DFT results

MgHfZr2 (Pmm2, No. 25); PET-MAD-S 1.6 (machine-learned potential); modulus of rigidity (Hill average) 28.89 GPa; Hill Young's modulus EH 76.24 GPa; Poisson's ratio νH in the Hill approximation 0.319; polycrystalline longitudinal sound velocity 3.910 km s⁻¹; polycrystalline transverse sound velocity 2.014 km s⁻¹; Debye temperature from elastic constants 238.0 K
In2GaAlN4 (P-42m, No. 111); DFT-PBE; modulus of rigidity (Hill average) 74.95 GPa; Hill Young's modulus EH 192.5 GPa; elastic stiffness c11 206.4 GPa; elastic stiffness c12 118.6 GPa; elastic stiffness c13 119.7 GPa
indium nitride; DFT (LDA); modulus of rigidity (Hill average) 55.94 GPa; Hill Young's modulus EH 148.6 GPa; elastic stiffness c11 226.1 GPa; elastic stiffness c12 115.2 GPa; elastic stiffness c13 94.46 GPa; elastic stiffness c33 239.5 GPa; vs experiment: C12 = 104 GPa (wurtzite, 300 K); InN (P63mc): C11 = 225 GPa (film, grazing-incidence inelastic x-ray scattering), C13 = 108 GPa (film, grazing-incidence inelastic x-ray scattering), C33 = 265 GPa (film, grazing-incidence inelastic x-ray scattering)
Pd2GeSi (Pmn21); SevenNet-l3i5 (machine-learned potential); modulus of rigidity (Hill average) 29.85 GPa; Hill Young's modulus EH 83.46 GPa; Poisson's ratio νH in the Hill approximation 0.398; polycrystalline longitudinal sound velocity 4.644 km s⁻¹; polycrystalline transverse sound velocity 1.912 km s⁻¹; Debye temperature from elastic constants 255.9 K
InGaSb2 (Cm); PET-MAD-S 1.6 (machine-learned potential); modulus of rigidity (Hill average) 24.28 GPa; Hill Young's modulus EH 61.68 GPa
ordered Cd0.75Zn0.25S (P-43m, No. 215); PBEsol+D3(BJ); modulus of rigidity (Hill average) 19.85 GPa; Hill Young's modulus EH 54.47 GPa; elastic stiffness c11 85.64 GPa; elastic stiffness c12 63.35 GPa; elastic stiffness c44 29.21 GPa
SnGe2 (P3m1); MACE-MPA-0 (machine-learned potential); modulus of rigidity (Hill average) 23.69 GPa; Hill Young's modulus EH 62.55 GPa; elastic stiffness c11 92.97 GPa; elastic stiffness c12 42.55 GPa; elastic stiffness c13 37.61 GPa; elastic stiffness c33 100.0 GPa
Pb3Ge5 (P3m1, No. 156); PET-MAD-S 1.6 (machine-learned potential); modulus of rigidity (Hill average) 6.11 GPa; Hill Young's modulus EH 17.49 GPa; elastic stiffness c11 59.31 GPa; elastic stiffness c12 21.51 GPa; elastic stiffness c13 43.59 GPa; elastic stiffness c33 72.07 GPa